Computed values

Formula	Space group	System	Theory	Remark	Result	lab value
Mg1 Pb3	Pm$\bar{3}$m, No. 221	-	optB88-vdW	-	bulk modulus 40 GPa	-
C1 Ge3	P$\bar{4}$m2, No. 115	uniaxially strained by -2% along [100]	PW91	-	density of states within about 0.2 eV of the Fermi level 0.139 states/eV per atom	-
24R-SiC	-	P = 16 GPa	GFN1-xTB (tight binding)	-	computed band gap 2.10 eV	SiC (24-layer polytype, R3m) at ambient pressure: band gap = 2.73 eV (optical)
In4 S1 Se1 Te2	P3m1, No. 156	-2% equibiaxial strain in (0001)	LDA	-	energy relative to the unstrained cell 5.761 meV/atom; mean in-plane stress, positive in tension -1.572 GPa	-
C2 Ti1 V1	P4/mmm, No. 123	-	LDA (VWN)	-	density of states within about 0.4 eV of the Fermi level 0.431 states/eV per atom	-
B2 CoAl	Pm$\bar{3}$m, No. 221	-	PBE	-	bulk modulus 179 GPa	bulk modulus = 162 GPa
In3GaP2As2	Cm	-	revPBE	doubtful: it includes the strain energy of another functional's geometry	formation energy -0.28 eV/atom	-
InGaPSb	P3m1	on the lattice of InAlPSb	PET-MAD-S 1.6 (machine-learned potential)	without LO-TO splitting	highest zone-center phonon 321 cm-1	-
RbK5Br6	C2/m	-	MACE-MPA-0+D3(BJ) (machine-learned potential)	-	bulk modulus 17 GPa	-
GdVO4	I41/amd	-1% biaxial strain in the (001) plane	SevenNet-0 (machine-learned potential)	-	energy relative to the unstrained cell 1.867 meV/atom; mean in-plane stress, positive in tension -2.154 GPa	-
C1 Ge5 Pb2 Si4	P3m1, No. 156	P = 1.5 GPa	r2SCAN+rVV10	-	volume 21.0 Å³/atom	-
C2 Ge1 Si3	P3m1, No. 156	P = 15 GPa	r2SCAN	-	volume 11.9 Å³/atom	-
As1 Cd2 Cl1	R$\bar{3}$m, No. 166	P = 2 GPa	PET-OMat-S (machine-learned potential)	-	volume 23.6 Å³/atom	-
Ge4 S1 Se1 Te2	C2/m, No. 12	-	PBE	-	formation energy -0.12 eV/atom	-
Al2B2N3Sb	Cm	-	PET-OMat-S (machine-learned potential)	-	lowest optical phonon at the zone centre (negative if imaginary) 12.11 cm⁻¹	-
Al3 Fe1 La4 O12	Im$\bar{3}$m, No. 229	-	LDA	-	largest spin moment on one atom 4.058 μB	-
Al3 N1 Rh1	Pm$\bar{3}$m, No. 221	lattice parameters set to Fe$_{3}$RhN values	PET-OMat-S (machine-learned potential)	-	bulk modulus 243 GPa	-
H4 Si1	Cmcm, No. 63	-	PBEsol	-	density of states within about 0.2 eV of the Fermi level 0.126 states/eV per atom	-
Ge2SbAsTe5	P3m1	-	GLLB-SC	-	hole mass (harmonic mean over directions) 0.047 m_e	-
Cd3 Pt1 Se3 Te1	P4/mmm, No. 123	-	PBEsol	-	volume 21.9 Å³/atom	-
Mo1 Si3 Ti1 W1	Amm2, No. 38	-	PBEsol+SOC	-	density of states within about 0.2 eV of the Fermi level 0.164 states/eV per atom	-
Ca2ZrTiO6	I4/m	on the lattice of Sr2ZrTiO6	HSE06	-	computed band gap 4.19 eV	-
Al2 In1 N4 Sc1	P$\bar{4}$2m, No. 111	-	PBEsol	-	volume 12.5 Å³/atom	-
ZrAl2	Fddd	-	rSCAN	doubtful: it includes the strain energy of another functional's geometry	formation energy -0.24 eV/atom	ZrAl2 (P63/mmc): formation enthalpy = -162 kJ/mol (Knudsen effusion)
Co1 Ga2 Li1	Fm$\bar{3}$m, No. 225	-	PBEsol	-	elastic constant C44 100.5 GPa; Poisson's ratio (Hill average) 0.288; longitudinal speed of sound in a polycrystal 5.359 km/s; transverse speed of sound in a polycrystal 2.924 km/s; elastic Debye temperature 420.2 K	-
B2 In1 N2 P1	Cm, No. 8	-	SCAN	-	computed band gap 0.93 eV	-
Al1 Co2 Mo1	Fm$\bar{3}$m, No. 225	-	r2SCAN+rVV10	doubtful	volume 12.5 Å³/atom	-
C1 Ru1 Zr1	P$\bar{6}$2m, No. 189	-2.4% equibiaxial strain in (11$\bar{2}$0)	PBE	-	volume 12.4 Å³/atom	-
Al2 As1 In2 N5	R3m, No. 160	-	PBE+D3	-	density of states within about 0.2 eV of the Fermi level 0.085 states/eV per atom	-
Br3 K1 Na1	R$\bar{3}$c, No. 167	-	PBE	-	formation energy -1.24 eV/atom	-
Mn3 Mo3 Sn2	Pm, No. 6	-	PBE	-	volume 15.4 Å³/atom	-
Al2 Ga3 N2 Sb3	Imm2, No. 44	-	PBE	doubtful: it includes the strain energy of another functional's geometry	formation energy -0.06 eV/atom	-